Computed values

## zinc blende boron arsenide
GW (G0W0 from PBE) results
theoretical VBM–CBM gap: 1.62 eV
experiment: band gap = 1.81 eV (cubic)

## Al2 Mo1 N2 Ti3 (#156)
WC results
theoretical VBM–CBM gap: 0.00 eV

## 3R-CaSi2 (R-3m), -1.2% uniaxial strain along [11-20]
GGA-PBE results
DOS near EF (about ±0.2 eV): 0.232 states/eV per atom
mean Fermi speed: 4.062 10⁵ m/s
ħω_p (directional average): 2.427 eV
directionally averaged resistivity–mean free path product: 40.20 10⁻¹⁶ Ω m²

## Ge3 Si1 (#156), -1.5% biaxial strain in the (0001) plane
PBEsol0 results
theoretical minimum direct energy gap: 1.433 eV

## trigonal magnesium antimonide, -1.5% biaxial strain in the (0001) plane
GGA-PBE results
strain-induced change in total energy: 3.683 meV atom⁻¹
average in-plane normal stress (+ tensile, − compressive): -1.549 GPa

## fcc iridium, at 4 GPa
PET-OMAD-S (machine-learned potential) results
volume per atom: 13.9 Å³ per atom
experiment: Ir (Fm-3m) at ambient pressure: volume = 14.15 Å³/atom (diffraction)

## zinc-blende GaP (F-43m), at 0.5 GPa
vdW-DF2 results
remark: doubtful
conduction-band effective mass: 0.22 m0
experiment: GaP (F-43m): electron mass = 0.25 m_e (n-type, cyclotron mass, B along [100], pulsed-field cyclotron resonance)

## Au1 Cd1 (#194), on the lattice of AuSn
GGA-PBEsol results
lowest zone-center optical phonon frequency (negative if imaginary): 75.94 cm^-1
phonon resistivity ρph perpendicular to c at room temperature: 6.093 μΩ-cm
phonon contribution to the c-axis resistivity at room temperature: 6.781 μΩ-cm
total EPC strength λ: 0.287
electronic mean free path ℓ at room temperature: 21.68 nm

## C1 Hf1 Zr2 (#194)
GGA-PBEsol results
lowest zone-center optical phonon frequency (negative if imaginary): 45.00 cm^-1
phonon resistivity ρph perpendicular to c at room temperature: 27.06 μΩ-cm
phonon contribution to the c-axis resistivity at room temperature: 27.41 μΩ-cm
total EPC strength λ: 0.317
electronic mean free path ℓ at room temperature: 8.134 nm

## NbVFe2Sb2 (P-4m2)
GGA-PBEsol results
polycrystalline transverse sound velocity: 2.883 km/s
Debye characteristic temperature from elastic data: 379.0 K

## MgPt (P-6m2), on the lattice of LiPt
PBE+SOC results
theoretical VBM–CBM gap: 0.00 eV

## Al1 Ga1 N2 (#166)
GGA-PBEsol results
GH: 177.7 GPa
modulus of elasticity (Hill average): 430.2 GPa
C11: 544.2 GPa
C12: 122.1 GPa
C13: 77.40 GPa

## platinum dioxide (PtO₂) (#136), on the lattice of SnO2
r²SCAN results
DOS near EF (about ±0.2 eV): 0.523 states/eV per atom

## Na (P63/mmc)
GGA-PBEsol results
volume per atom: 36.4 Å³ per atom
experiment: volume = 37.81 Å³/atom (5 K, diffraction)

## Ge1 Mg1 Y1 (#194)
GGA-PBEsol results
DOS near EF (about ±0.2 eV): 0.464 states/eV per atom
GH: 46.56 GPa
modulus of elasticity (Hill average): 114.0 GPa
Poisson's ratio νH in the Hill approximation: 0.225
longitudinal acoustic velocity (polycrystalline average): 5.171 km/s
polycrystalline transverse sound velocity: 3.082 km/s

## wurtzite zinc oxide
r2SCANh results
theoretical VBM–CBM gap: 2.14 eV
experiment: band gap = 3.2 eV (bulk)

## MAX-phase Ti₂AlN
GGA-PBEsol results
DOS near EF (about ±0.2 eV): 0.461 states/eV per atom

## osmium (Os) (#194), at 6 GPa
GGA-PBEsol results
a-axis length: 2.715 Å
cell length c: 4.291 Å
theoretical density: 23.07 g/cm3
mean nearest-neighbour distance: 2.657 Å
d_min(Os–first shell): 2.657 Å
largest Os–ligand distance in the first coordination shell: 2.715 Å
experiment: Os (hcp, P63/mmc) at ambient pressure: a = 2.734, c = 4.32 Å, density = 22.5 g/cm³ (293 K)

## copper (Cu) (#225), +1.6% biaxial strain in the (001) plane
r²SCAN results
volume per atom: 11.5 Å³ per atom
experiment: unstrained Cu (Fm-3m): volume = 11.81 Å³/atom (diffraction)

## cubic mercury telluride (#216)
DFT-LDA results
volume per atom: 33.2 Å³ per atom
experiment: volume = 33.85 Å³/atom (diffraction)

## Ni1 W3 (#221)
PET-OMat-S (machine-learned potential) results
GH: 62.99 GPa
modulus of elasticity (Hill average): 175.9 GPa
C11: 300.9 GPa
C12: 273.0 GPa
C44: 149.6 GPa
Poisson's ratio νH in the Hill approximation: 0.396

## Al1 As3 Ga2 (#119)
PET-OMAD-S (machine-learned potential) results
GH: 36.84 GPa
modulus of elasticity (Hill average): 92.91 GPa
Poisson's ratio νH in the Hill approximation: 0.261
empirically estimated Vickers hardness: 5.562 GPa
longitudinal acoustic velocity (polycrystalline average): 4.897 km/s
polycrystalline transverse sound velocity: 2.785 km/s

## scheelite-type sodium perrhenate
HSE06@PBE results
theoretical VBM–CBM gap: 5.18 eV

## hcp cadmium
GGA-PBEsol results
lowest zone-center optical phonon frequency (negative if imaginary): 41.54 cm^-1

## Ti1 Zn3 (#225)
GGA-PBEsol results
remark: doubtful
theoretical density: 7.160 g/cm3

## Rb3LiI4 (Pm-3m)
rev-vdW-DF2 results
conduction-band effective mass: 0.35 m0

## cubic cadmium selenide (#216), -2.4% uniaxial strain along [001], other dimensions held
rSCAN results
conduction-band effective mass: 0.09 m0
experiment: CdSe (F-43m): electron mass = 0.119 m_e (film, doped, 10.5 nm, 4.2 K, cyclotron resonance)

## Ir3 Nb1 (#221)
LDA+SOC results
DOS near EF (about ±0.2 eV): 0.414 states/eV per atom
mean Fermi speed: 5.795 10⁵ m/s

## halite (sodium chloride)
GGA-PBEsol results
hole conductivity effective mass (directional harmonic mean): 1.241 m0
GH: 15.63 GPa
modulus of elasticity (Hill average): 39.28 GPa
C11: 57.67 GPa
C12: 11.54 GPa
C44: 11.99 GPa
experiment: shear modulus = 14.5 GPa (rocksalt), Young's modulus = 40 GPa (polycrystal, hot forged), C11 = 48.7 GPa (single crystal, 300 K), C12 = 12.9 GPa (cubic, 298 K), C44 = 13 GPa (single crystal)

## rock salt strontium oxide
HSE06@PBE results
theoretical VBM–CBM gap: 5.02 eV
experiment: band gap = 5.9 eV (rock-salt)

## 2H-copper indium oxide (#194)
GGA-PBEsol results
volume per atom: 13.7 Å³ per atom
experiment: CuInO2 (R-3m): volume = 13.60 Å³/atom (diffraction)

## SrGaSnH (P3m1), +4.5% uniaxial strain along [0001]
HSE06@PBE results
theoretical VBM–CBM gap: 0.86 eV